Zn₂Sc₂O₅ (R3m), Pb substitutional on Sc (5-fold site), sublattice concentration 1/8 by r²SCAN+rVV10 (remark: doubtful: it includes the strain energy of another functional's geometry) -> energy of substitution 8.8 eV
Ni₅Pt₄, thin (100)-oriented layer, parent-cubic {110} orientation, thickness of about 8 Å, with replacement of the outermost nickel by cobalt by HSE06 (remark: doubtful: the cells may be in different spin or electronic states, so their differences needn't come from the stated change) -> E_vac − E_F 4.5 eV
MoCs₂F₆ (P3̄m1) by revPBE0 -> largest atomic spin magnetic moment 1.294 Bohr magnetons
Ni₃La₂Ge (P6̄m2) by PET-OMat-S (machine-learned potential) -> average volume per atom 20 Å³/atom
RhIrW₂ (P4/mmm) by HSE06 -> DOS within ~0.2 eV of E_F 0.346 states/eV per atom, Fermi velocity averaged over the Fermi surface 8.922 10⁵ m/s
HfPtNiZn (I-4m2), (100) surface, 5.9 Å film by PBEsol -> DOS within ~0.2 eV of E_F 0.724 states/eV per atom
Hg₂ZnCdSe₃Te (Cm) by r²SCAN -> polycrystalline transverse sound velocity 1.571 km s⁻¹, θ_D from elastic constants 171.2 K
Sc₃SiTe₂ (C2/m) by PET-OMat-S (machine-learned potential) -> average volume per atom 24 Å³/atom
cubic lithium sulphide by PBEsol+D3(BJ) -> heat of formation -1.5 eV/atom; vs measured: formation enthalpy -441.4 kJ/mol, or -1.525 eV/atom (298 K)
AlGa₂As₃ (C2), Ge substitutional on As (site 2 of 3), sublattice concentration 1/24 by PET-OMat-S (machine-learned potential) -> energy of substitution 1.1 eV
GaNbO4 (P2/c) by OFR2 -> average volume per atom 11 Å³/atom; vs measured: GaNbO4 (C2): volume 12.59 Å³/atom (diffraction)
(100)-oriented Ga₂MoNb₂ surface (P4/mbm), film thickness 13.5 Å by optB88-vdW (remark: doubtful: it includes the strain energy of another functional's geometry) -> surface formation energy 2.3 J m⁻²
AlBa₂ (I4/mmm), Hg substitutional on Al, sublattice concentration 1/9 by optB88-vdW -> DOS within ~0.4 eV of E_F 0.871 states/eV per atom
(112̄0)-oriented WC-type tantalum mononitride surface, film thickness 4.4 Å by PBEsol -> DOS within ~0.2 eV of E_F 1.075 states/eV per atom
Hf₃CN₂ (P1̄), neutral N-on-C antisite, 24-atom cell, μ_i = μ_i(pure element) by r²SCAN -> energy of formation -1.4 eV
Zn₃Be₂SSe₄ (I4̄m2) by HSE06 -> computed largest eigenvalue gap in the neighborhood of the Fermi level 2.993 eV, computed gap between the highest occupied and lowest unoccupied levels 2.993 eV
2H-niobium disulphide (P6₃/mmc), Ir substitutional on Nb, sublattice concentration 1/8 by r²SCAN+D3(BJ)+SOC (remark: doubtful: it includes the strain energy of another functional's geometry) -> energy of substitution 1.9 eV
HgZn2S2Se (P3m1), neutral Se vacancy (next to 1 Hg and 3 Zn), 36-atom cell by r²SCAN -> avg. 1NN radial relaxation around the defect (+ outward, − inward) -0.178 Å, largest displacement of a host atom 1.643 Å
(010)-oriented CuBaSbSe₃ surface (P2₁/m), film thickness 8.2 Å by PBEsol -> VBM depth below vacuum 4.3 eV
WTi (Cmme) by PBEsol+DMFT -> maximum long-time d-shell magnetic moment in the paramagnetic phase 0.254 Bohr magnetons, maximum instantaneous local moment of a d shell 1.661 Bohr magnetons, mass enhancement m*/m 1.183
SiSe2 (P21/c), W substituting for Si (site 2 of 2), 1 in 8 by vdW-DF-cx -> computed largest eigenvalue gap in the neighborhood of the Fermi level 0.895 eV, computed gap between the highest occupied and lowest unoccupied levels 0.429 eV; vs measured: undoped SiSe2 (phase not stated): band gap 2.4 eV
WV₂HfO₁₀ (P4), neutral vanadium-site vacancy, 28-atom cell, μ_i = μ_i(pure element) by r²SCAN -> energy of formation 12.5 eV
(0001)-oriented ZrAg₂Cl₆ surface (R3̄), film thickness 17.5 Å by PBEsol -> VBM depth below vacuum 6.7 eV
AuBaO₂ (C2/m) by PBEsol -> average volume per atom 18 Å³/atom
TeP₂O₆F₂ (P3̄) by HSE06+D3 -> unit cell dimension a 5.213 Å, theoretical density 3.350 g/cm³, mean distance to the closest neighbouring atom 1.574 Å, average F nearest-neighbor distance 1.540 Å
Tl₂TeCl₂Br₄ (C2/m), In substitutional on Tl, sublattice concentration 1/8 by HSE06 -> computed largest eigenvalue gap in the neighborhood of the Fermi level 2.762 eV, computed gap between the highest occupied and lowest unoccupied levels 2.762 eV
NiHf₂Si₂ (P4/mbm), neutral Si-site vacancy, 30-atom supercell by PBEsol -> DOS within ~0.4 eV of E_F 0.435 states/eV per atom
AgPt₂B (P2₁/m) by r²SCAN+rVV10+SOC -> DOS within ~0.4 eV of E_F 0.261 states/eV per atom
GaPtZr₄ (I422), Ta substitutional on Zr, sublattice concentration 1/16 by r²SCAN -> energy of substitution 0.7 eV
Zr₃HfS₈ (P2/m) by r²SCAN+D3(BJ) -> average volume per atom 23 Å³/atom
NbTaC (Pmc2₁) by r²SCAN -> theoretical density 11.37 g/cm³, mean distance to the closest neighbouring atom 2.176 Å, unit cell dimension a 3.082 Å, cell length b 4.954 Å, lattice parameter c 10.94 Å, average distance d_avg from Nb to the 3 nearest atoms 2.197 Å
α-nickel molybdate, Fe substitutional on Ni (site 2 of 2), sublattice concentration 1/4 by HSE06 -> computed gap between the highest occupied and lowest unoccupied levels 1.740 eV, net spin magnetisation per cell 10 Bohr magnetons, largest atomic spin magnetic moment 3.677 Bohr magnetons